Task: estimate the revPBE result for galena (PbS) (space group Fm-3m).
Answer: heat of formation -0.51 eV/atom
Measurements on PbS (Fm-3m) find a formation enthalpy of -23.5 kcal/mol, or -0.51 eV/atom (298 K).

Q: What does r2SCAN0 give for bismuth tellurium chloride (space group P63mc)?
A: The heat of formation is -0.68 eV/atom.
As measured, BiTeCl (P63mc) has a formation enthalpy of -165 kJ/mol, or -0.571 eV per atom (give or take 0.023, at 298 K, from vapour pressures).

Task: estimate the optB88-vdW result for D03 Fe3Ga (space group Fm-3m).
Answer: heat of formation -0.07 eV/atom

Q: What does r2SCAN+rVV10 give for trirutile-type magnesium ditantalate?
A: The heat of formation is -3.18 eV/atom.

Q: What does PBE0 give for skutterudite rhodium triantimonide?
A: The heat of formation is -0.60 eV/atom.
When it is measured, the formation enthalpy is -140 kJ/mol, or -0.35 eV per atom (give or take 0.022, by direct synthesis calorimetry).

Q: What does BLYP give for Bi2CdS4 (space group C2/m)?
A: The heat of formation is -0.41 eV/atom.

Task: estimate the r2SCAN0 result for ytterbium dichloride (space group Pbca).
Answer: heat of formation -2.76 eV/atom
When YbCl2 (Pbca) is measured, the formation enthalpy is -800 kJ/mol (298 K).

Q: What does revPBE give for C11b tungsten silicide?
A: The heat of formation is -0.31 eV/atom.
In the lab, WSi2 (I4/mmm) shows a formation enthalpy of -91.8 kJ/mol.

Task: estimate the PBE+D3 result for Ag2VI3O11 (space group Pbca).
Answer: heat of formation -0.69 eV/atom

Q: What does DFT-PBEsol give for defect chalcopyrite zinc gallium sulfide (space group I-4)?
A: The heat of formation is -0.75 eV/atom.

Task: estimate the HSE06, corrected for spin-orbit coupling result for Bi12TiO20 (space group I23).
Answer: heat of formation -1.16 eV/atom

Task: estimate the PBE0 result for β-gallium sesquiselenide (space group Cc).
Answer: heat of formation -0.71 eV/atom
Measurements on Ga2Se3 (cubic, F-43m) find a formation enthalpy of -408.8 kJ/mol, or -0.8474 eV/atom (298 K).

Q: What does r2SCAN+rVV10 give for silver indium ditelluride (space group I-42d)?
A: The heat of formation is -0.33 eV/atom.
In the lab, it shows a formation enthalpy of -123 kJ/mol.

Q: What does BEEF-vdW give for Ga4SnSe7 (space group Pc)?
A: The heat of formation is -0.58 eV/atom.

Q: What does optB86b-vdW give for AuBe5-type ZrNi5 (space group F-43m)?
A: The heat of formation is -0.34 eV/atom.
As measured, it has a formation enthalpy of -209.9 kJ/mol (powder, calorimetry).

Task: estimate the revPBE result for rutile ZnF2 (space group P42/mnm).
Answer: heat of formation -2.19 eV/atom
Experiment gives ZnF2 (P42/mnm) a formation enthalpy of -764.4 kJ/mol (298 K, fluorine bomb calorimetry).

Q: What does HSEsol give for beta-selenium(IV) chloride?
A: The heat of formation is -0.38 eV/atom.
In the lab, SeCl4 (C2/c) shows a formation enthalpy of -46.2 kcal/mol.

Q: What does r2SCAN+rVV10, corrected for spin-orbit coupling give for TiAu2 (space group I4/mmm)?
A: The heat of formation is -0.52 eV/atom.

Q: What does vdW-DF-cx give for LaRu4P12 (space group Im-3)?
A: The heat of formation is -0.75 eV/atom.

Q: What does PBE0 give for rhombohedral potassium iodate?
A: The heat of formation is -0.86 eV/atom.
Experimentally, KIO3 (P1) has a formation enthalpy of -501 kJ/mol (298 K).

Task: estimate the PBE0 result for zirconium(III) iodide (space group Pmmn).
Answer: heat of formation -1.16 eV/atom
In experiments on ZrI3 (phase not stated), the formation enthalpy is -397.48 kJ/mol (298 K).

Task: estimate the OFR2 result for orthorhombic VIr.
Answer: heat of formation -0.57 eV/atom

Task: estimate the r2SCAN+D3 result for NbPt3 (space group P21/m).
Answer: heat of formation -0.73 eV/atom

Q: What does r2SCAN0 give for dodecacalcium hepta-aluminate (space group I-4)?
A: The heat of formation is -3.34 eV/atom.
As measured, Ca12Al14O33 (I-43d) has a formation enthalpy of -4617 kcal/mol, or -3.393 eV/atom (298 K).